r²SCAN run on BaIn2O4 [P21/c], (010) surface finished: surface energy σ = 1.09 J/m2
r2SCAN+rVV10 run on Al₄Tb₃PrCa₄Te₁₆ [P1, no. 1] (remark: 4f moments left out) finished: net magnetization = 0.00 μ_B/atom
r²SCAN run on CuBaSi [P6₃/mmc, no. 194] finished: formation energy per atom = -0.31 eV per atom
HSE06 run on Pb2BiO2I2F [P4/nmm] finished: calculated Eg^dir = 0.98 eV
r²SCAN run on Pt₃Ni₁₃Sc₆Si₇ [R3m, no. 160] finished: net magnetization = 0.00 μ_B/atom
r²SCAN run on Zr₃₁Sc₈Ba [P-6m2, no. 187] finished: shear modulus = 41 GPa, elastic modulus (E) = 106 GPa
r2SCAN+U run on TaTiCrO₆ [Pc, no. 7] finished: B0 = 217 GPa
r²SCAN run on Al₃YC₃ [P6₃/mmc, no. 194] finished: volume = 12.5 Å³ per atom
r²SCAN run on PbHf₂B₃ [P-3m1, no. 164] finished: calculated electronic band gap = 0.00 eV
r²SCAN run on FeNb₈Si₃ [P422, no. 89] finished: calculated electronic band gap = 0.00 eV
r2SCAN+rVV10 run on Cs2MnSe2 [P2/m] finished: volume = 42.1 Å³ per atom [measured: Cs2MnSe2 (Ibam): volume 36.33 Å³/atom (diffraction)]
r²SCAN run on MgBiTlLi₂Se₄(0001) [R3m, no. 160] finished: surface energy σ = 0.17 J/m2
r2SCAN+rVV10 run on Sn₁₆Cu₁₅I [R-3m, no. 166] finished: formation energy per atom = 0.00 eV per atom
HSE06 run on Y₂SeS₂ [C2/c, no. 15] finished: calculated electronic band gap = 3.11 eV
r²SCAN run on Al₂GaBeGeN₅ [Cmc2₁, no. 36] finished: ρ = 4.50 g/cm3, signed distance to the hull of all other phases (positive above) = 39 meV atom⁻¹, cohesive energy per atom = 5.21 eV per atom
r²SCAN run on TiScSb [P4/nmm, no. 129] finished: net magnetization = 0.00 μ_B/atom
r²SCAN run on AlBeNd₃Se₃S₄(10-10) [P6₃mc, no. 186], alternate slab termination finished: surface energy σ = 0.65 J/m2
r2SCAN+U run on Ca7BeMn8Te8O48 [P1], (111) surface finished: surface energy σ = 1.10 J/m2
r²SCAN run on Ga₂Mg₃Te₄O₁₈(10-11) [P321, no. 150] finished: surface energy σ = 1.09 J/m2
LDA run on Pd₃Ta [P6₃/mmc, no. 194], neutral missing Pd atom, Pd-rich limit finished: defect formation enthalpy ΔHf = 2.50 eV
HSE06 run on Cr₂B₉P₁₃ [P3m1, no. 156] finished: calculated electronic band gap = 0.00 eV
r2SCAN+rVV10 run on InPb₂Te₂Br(10-4) [P2₁/m, no. 11] (remark: perhaps lowered by a distortion) finished: surface energy σ = 0.30 J/m2
r²SCAN run on SnCu₅La [Pnma, no. 62] finished: formation energy per atom = -0.26 eV per atom
r²SCAN run on Sc5Os4Ga [Cmmm] finished: ρ = 10.43 g/cm3, signed distance to the hull of all other phases (positive above) = 34 meV atom⁻¹, cohesive energy per atom = 6.03 eV per atom, DOS(EF) = 0.46 per eV per atom